Computed values

## ReNi2Zn (Pmmm)
GGA-PBE results
D_calc: 12.15 g/cc
average distance from each atom to its closest neighbor: 2.556 Å
cell parameter a: 2.596 Å
b: 3.700 Å
c-axis lattice parameter: 5.251 Å
Re-site bond length averaged over the 12 nearest neighbours: 2.595 Å

## Sc2InAlN4 (I-4m2)
PET-MAD-S 1.6 (machine-learned potential) results
cell volume per atom: 11.0 Å3/atom

## CdZn3S4 (P3m1, trigonal), +2.4% uniaxial strain along [1-100]
GGA-PBEsol results
calculated E_gap: 1.46 eV
experiment: Cd0.25Zn0.75S (alloy, P63mc): band gap 3.2 eV (film, optical absorption)

## Hf4PtS8TeSe, freestanding sheet
r2SCAN meta-GGA results
ionisation energy: 5.31 eV

## β-tin Si (I4_1/amd, tetragonal)
GGA-PBE results
mean density of states in a window of roughly ±0.2 eV centred on E_F: 0.356 states/eV per atom
Fermi velocity averaged over the Fermi surface: 12.66 10⁵ m/s

## KAlSTe (Pmm2, orthorhombic)
revPBE results
remark: doubtful: the gap is so narrow that the bands may be crossed or inverted
calculated minimum direct band gap: 0.411 eV

## cubic double perovskite ScBa2TaO6, P4/mmm order with 100% unlike pairs
MACE-MPA-0 (machine-learned potential) results
cell volume per atom: 14.4 Å3/atom

## PtNi2Al3 (Fmm2), +2.4% uniaxial strain along [100], other dimensions held
optB88-vdW results
mean density of states in a window of roughly ±0.2 eV centred on E_F: 0.395 states/eV per atom

## SnSi5Ge6 (Pmm2, orthorhombic), -1.5% uniaxial strain along [010]
GGA-PBEsol results
d_max from Ge to its first coordination shell: 2.597 Å
average transverse strain: 0.317 %

## HfZrNb2O8 (Pm, monoclinic)
GGA-PBE results
remark: doubtful
mean density of states in a window of roughly ±0.4 eV centred on E_F: 0.447 states/eV per atom

## K2AgF3 (P-3m1)
SevenNet-0 (machine-learned potential) results
remark: without LO-TO splitting
highest Γ-point phonon frequency: 248 1/cm

## LaMgSi (I4_1md, tetragonal)
LAK results
remark: doubtful: it includes the strain energy of another functional's geometry
formation energy per atom: -0.46 eV/atom

## wurtzite AlAs (P63mc), +1.5% biaxial strain in the (0001) plane
GW (G₀W₀@LDA) results
calculated E_gap: 2.00 eV
experiment: unstrained AlAs (F-43m): band gap 2.16 eV (approximate)

## MnTe2 (Pa-3, cubic)
DFT-LDA results
total magnetic moment per atom: 0.84 Bohr magnetons per atom

## VFeP2S6 (C2, monoclinic)
DFT-LDA results
total magnetic moment per atom: 0.10 Bohr magnetons per atom

## Mg4Zn3O7 (R3m, rhombohedral)
MACE-MPA-0 (machine-learned potential) results
G_Hill: 81.67 GPa
modulus of elasticity (Hill average): 209.5 GPa
total energy minus that of the R-3m configuration in which 43% of pairs are unlike: 1.574 meV per atom
ν_H: 0.283
speed of sound (longitudinal, polycrystalline): 7.441 km s⁻¹
aggregate shear-wave velocity V_S: 4.096 km s⁻¹

## ScBi2GaO6 (R3, rhombohedral)
LAK results
remark: doubtful
directionally averaged hole effective mass (harmonic mean): 2.142 m_e

## Ga5P3As2 (R3m, rhombohedral)
PET-MAD-S 1.6 (machine-learned potential) results
G_Hill: 45.66 GPa
modulus of elasticity (Hill average): 113.0 GPa
elastic stiffness coefficient c11: 140.9 GPa
elastic stiffness coefficient c12: 41.66 GPa
elastic stiffness coefficient c13: 32.35 GPa
elastic stiffness coefficient c33: 151.1 GPa

## Hf2ZrS6 (C2/m, monoclinic), -1.5% biaxial strain in the (001) plane
PBE+D3(BJ) results
calculated E_gap: 0.62 eV

## Ba2ZrTiO6 (P4mm, tetragonal)
MACE-MPA-0+D3(BJ) (machine-learned potential) results
cell volume per atom: 14.1 Å3/atom

## GaAlP2 (P3m1, trigonal)
GFN1-xTB (tight binding) results
cell volume per atom: 21.9 Å3/atom

## MgO (Fm-3m)
PET-OMAD-S+D3(BJ) (machine-learned potential) results
cell volume per atom: 9.1 Å3/atom
experiment: volume 9.34 Å³/atom (diffraction)

## ReMoO6 (P6/mmm, hexagonal)
r2SCAN meta-GGA results
remark: doubtful
ΔE vs. Cmmm order: 10.45 meV per atom

## Ta2NbWAl12 (Pmmm)
PET-MAD-S 1.6 (machine-learned potential) results
lowest zone-center optical phonon frequency (negative if imaginary): 103.1 1/cm

## Sn2Si3 (Cm), +2% biaxial strain in the (001) plane, other dimensions held
DFT-LDA results
calculated E_gap: 0.26 eV

## Cd2Zn2S3Te (P3m1, trigonal)
optB88-vdW results
cell volume per atom: 25.4 Å3/atom

## Sr2TiRuO6 (P4/mmm), +1.5% biaxial strain in the (001) plane
GGA-PBE results
perpendicular strain ε_⊥ along the (001) normal: -0.807 %

## NbTiN2 (P4/mmm, tetragonal), +2% biaxial strain in the (100) plane, other dimensions held
WC results
mean density of states in a window of roughly ±0.2 eV centred on E_F: 0.466 states/eV per atom
Fermi velocity averaged over the Fermi surface: 7.733 10⁵ m/s

## InGa3N4 (P3m1)
r2SCAN meta-GGA results
cell parameter a: 3.273 Å
c-axis lattice parameter: 10.73 Å
D_calc: 6.339 g/cc
average distance from each atom to its closest neighbor: 1.966 Å

## RbNiFeF6 (C2/c, monoclinic)
PBE+U results
cell volume per atom: 15.8 Å3/atom

## Na3LiCl3I (R3m, rhombohedral), +1% biaxial strain in the (0001) plane
SevenNet-l3i5+D3(BJ) (machine-learned potential) results
cell volume per atom: 23.1 Å3/atom

## Hf4Al3C6 (P6_3/mmc, hexagonal)
GGA-PBE results
mean density of states in a window of roughly ±0.4 eV centred on E_F: 0.083 states/eV per atom